DFT results

compound & symmetry & method & cell volume per atom [Å^3/atom] & experimental value \\
\hline
La$_{4}$HfTi$_{3}$O$_{14}$ & R$\bar{3}$m & DFT (r2SCAN) & 13.2 & - \\
rock salt RbBr & Fm$\bar{3}$m & DFT (PBEsol) & 40.1 & volume = 40.65 Å³/atom (diffraction) \\
Al$_{2}$CTe & R3m & MACE-MPA-0+D3(BJ) (machine-learned potential) & 18.2 & - \\
Al$_{2}$PAs & Pmn2$_{1}$ & MACE-MPA-0 (machine-learned potential) & 21.9 & - \\
Ge$_{4}$S$_{2}$SeTe & Cm & rev-vdW-DF2 & 23.6 & - \\
In$_{3}$GaSe$_{4}$ & I$\bar{4}$2m & DFT (PBEsol) & 25.5 & - \\
Na$_{2}$PtH$_{6}$ & Fm$\bar{3}$m & DFT (PBEsol) & 10.6 & - \\
Cs$_{3}$Mg$_{3}$Br$_{7}$Cl$_{2}$ & C2/m & DFT (r2SCAN) & 31.7 & - \\
CuAu-ordered Ga$_{2}$AsSb & - & DFT (r2SCAN) & 25.7 & - \\
SnGeSi2O8 & P1 & rigid-ion Morse (force field) & 18.0 & - \\
K$_{2}$NaScF$_{6}$ & P4/mmm & DFT-LDA & 13.9 & K2NaScF6 (Fm-3m): volume = 15.20 Å³/atom (diffraction) \\
VTaSe$_{4}$ & Cmmm & DFT (PBE) & 22.8 & - \\